DFT results

| Compound | Symmetry | Case | Theory | Remark | Result | lab value |
|---|---|---|---|---|---|---|
| RbZnSb | F-43m | - | PBEsol | - | lowest optical phonon frequency at Γ (imaginary shown as negative) 108.3 cm⁻¹ | - |
| CaMg5Se6 | Cm | - | r2SCAN | - | ρ_calc 3.180 g/cm3; mean NN distance 2.588 Å; a-axis lattice constant 7.396 Å; lattice parameter b 12.87 Å; unit-cell edge length c 7.389 Å; lattice angle β of the conventional cell 109.4 deg | - |
| NbRuNiCu | Pmmm | - | PBEsol+DMFT | - | largest persistent d-electron local moment in the paramagnet 0.064 μB; maximum short-time (τ = 0) d-shell moment 1.723 μB; mass enhancement m*/m 1.160 | - |
| InAl3Sb4 | P3m1 | - | HSE06 | without LO-TO splitting | ω_max(Γ) 328 cm⁻¹ | - |
| PbSnO3 | Pnma | - | DD-r2SCANH | - | calculated E_gap 3.35 eV | PbSnO3 (Fd-3m): band gap 2.8 eV (powder, UV-vis diffuse reflectance) |
| Al7PAs6 | R3m | at the lattice parameters of Ga7PAs6 | PBEsol | - | calculated direct band gap 1.997 eV | - |
| TiCrNiAl | F-43m | +2.4% uniaxial strain along [001], other dimensions held | WC | - | mean density of states in a window of roughly ±0.2 eV centred on EF 1.855 states/eV per atom; mean Fermi velocity ⟨vF⟩ 1.443 10⁵ m/s; spin polarisation of the electronic states near the Fermi level -54.88 %; largest local magnetic moment (spin contribution) 1.876 μB | - |
| fcc Ir | Fm-3m | +0.8% uniaxial strain along [110] | rMS-RPBEl | - | mean density of states in a window of roughly ±0.2 eV centred on EF 0.875 states/eV per atom; mean Fermi velocity ⟨vF⟩ 8.104 10⁵ m/s; direction-averaged Drude plasma frequency 10.71 eV; direction-averaged resistivity scaling figure of merit (ρ0λ) 3.727 10⁻¹⁶ Ω m²; total energy per atom referenced to zero strain 1.760 meV per atom; uniaxial stress (tension positive) 5.027 GPa | Ir (Fm-3m): product of resistivity and mean free path 3.8 10⁻¹⁶ Ω m² (film, 295 K, by Fuchs' model, Fuchs-Sondheimer fit of resistivity against thickness) |
| YHfIr2Al | I-4m2 | - | AM05 | - | formation enthalpy -0.80 eV atom⁻¹ | - |
| CsGaSbH | P3m1 | - | PET-OMat-S (machine-learned potential) | - | lowest optical phonon frequency at Γ (imaginary shown as negative) 51.35 cm⁻¹ | - |
| LaZnPN | R3m | - | HSEsol+SOC | - | mean density of states in a window of roughly ±0.2 eV centred on EF 0.629 states/eV per atom; mean Fermi velocity ⟨vF⟩ 3.300 10⁵ m/s | - |
| LaYPdZn | Amm2 | - | r2SCAN | - | a-axis lattice constant 4.623 Å; lattice parameter b 3.993 Å; unit-cell edge length c 10.75 Å; ρ_calc 6.686 g/cm3; mean NN distance 2.900 Å | - |
| ScCdNi4 | F-43m | - | MACE-MPA-0 (machine-learned potential) | without LO-TO splitting | ω_max(Γ) 278 cm⁻¹ | - |
| In2GaAlP3Sb | Cm | - | HSE06 | - | calculated E_gap 0.92 eV | - |
| BaCaO2 | P4/mmm | - | HSE12 | - | calculated E_gap 3.94 eV | - |
| CaFe2I6 | C2/m | - | r2SCAN+rVV10 | - | lowest optical phonon frequency at Γ (imaginary shown as negative) 37.82 cm⁻¹ | - |